Compound  Symmetry  System  Method  Calculated VBM–CBM gap [eV]  expt.
UAs2  P4/nmm  -  HSE06  0.0  band gap 0 eV (a metal, no gap)
C16H20S2  P-1, no. 2  at a pressure of 4 GPa  DSH  4.1  -
WTe2  P-6m2  -  rev-vdW-DF2+SOC  0.6  WTe2 (1T' monolayer, Pmn21): band gap 0.06 eV (monolayer, film, doped, ARPES)
Ti3Ni3PtP4  Cm  -  evGW0@r²SCAN  0.9  -
Cu2Cd4S5O  C2/m, no. 12  using the Ca4Cu2S5O cell parameters  HSE06  0.0  -
MnN  I4/mmm  +2% biaxial strain in the (001) plane  HSE12  0.0  -
In6PN2Sb3  Cm, no. 8  -  HSE06  0.0  -
TaV2MoO6  R3  +0.8% biaxial strain in the (0001) plane  r2SCAN  0.0  -